{"compound": "ordered Hg0.5Zn0.5Se0.5Te0.5", "space_group": "R3m", "system": "(11-20) slab, 6.6 Å film", "method": "PBE+D4", "CBM depth below vacuum [eV]": 4.0}
{"compound": "anatase HfO2", "system": "(110) slab, 5.6 Å film", "method": "HSE06@PBE", "CBM depth below vacuum [eV]": 2.4, "experiment": "HfO2 (phase not stated): electron affinity = 2.7 eV"}
{"compound": "Ga2AlPAs2", "space_group": "P3m1", "system": "(11-20) surface, 7.9 Å film", "method": "PBEsol", "CBM depth below vacuum [eV]": 4.2}
{"compound": "molybdenum sulfide MoS2", "system": "isolated sheet, under -2.4% of biaxial strain in its plane", "method": "PBE", "CBM depth below vacuum [eV]": 4.0}
{"compound": "Cu3In2AlO6", "space_group": "C2/m", "system": "(100) surface, 21.4 Å film", "method": "LDA", "CBM depth below vacuum [eV]": 5.9}
{"compound": "gallium sulfide Ga2S3", "space_group": "R-3", "system": "(11-20) slab, 9.3 Å film", "method": "RPBE+D3", "remark": "doubtful: the cells may differ in a second way, such as a distortion that only some of them made, so their differences needn't come from the stated change", "CBM depth below vacuum [eV]": 5.0}
{"compound": "RuSeTe", "space_group": "Pmn21", "system": "(100) surface, 9.8 Å film", "method": "r2SCAN", "CBM depth below vacuum [eV]": 4.8}
{"compound": "α-quartz GeO2", "space_group": "P3221", "system": "(0001) slab, 5.7 Å film", "method": "HSE06@PBE", "CBM depth below vacuum [eV]": 5.9}
{"compound": "cadmium sulfide CdS", "space_group": "P63/mmc", "system": "(10-10) slab, 6.6 Å film", "method": "LDA", "CBM depth below vacuum [eV]": 5.0, "experiment": "CdS (P63mc): electron affinity = 4.8 eV (single crystal, photoemission)"}
{"compound": "AgCuS", "space_group": "Pnma", "system": "(010) surface, 7.9 Å film", "method": "PBEsol", "CBM depth below vacuum [eV]": 4.1}
{"compound": "cesium oxide Cs2O", "space_group": "R-3m", "system": "(11-20) slab, 12.8 Å film", "method": "r2SCAN", "CBM depth below vacuum [eV]": 1.1, "experiment": "Cs2O (R-3m): electron affinity = 0.6 eV (n-type)"}
{"compound": "α-quartz SiO2", "space_group": "P3221", "system": "(0001) surface, 9.1 Å film", "method": "PBE+D3(BJ)", "CBM depth below vacuum [eV]": 4.7, "experiment": "SiO2 (amorphous): electron affinity = 0.9 eV (300 K, approximate)"}
{"compound": "β-Si3N4", "system": "(0001) slab, 4.4 Å film", "method": "PBE", "CBM depth below vacuum [eV]": 4.6, "experiment": "Si3N4 (amorphous): electron affinity = 2 eV"}
{"compound": "calcium gallium arsenide CaGa2As2", "space_group": "R-3m", "system": "(11-20) slab, 4.0 Å film", "method": "PBE", "CBM depth below vacuum [eV]": 3.0}
{"compound": "In2GaAs2Sb", "space_group": "P3m1", "system": "(11-20) surface, 4.4 Å film", "method": "PBE", "CBM depth below vacuum [eV]": 3.7}
{"compound": "As3Sb3Se4Te5", "system": "sheet", "method": "HSE06", "remark": "doubtful", "CBM depth below vacuum [eV]": 4.0}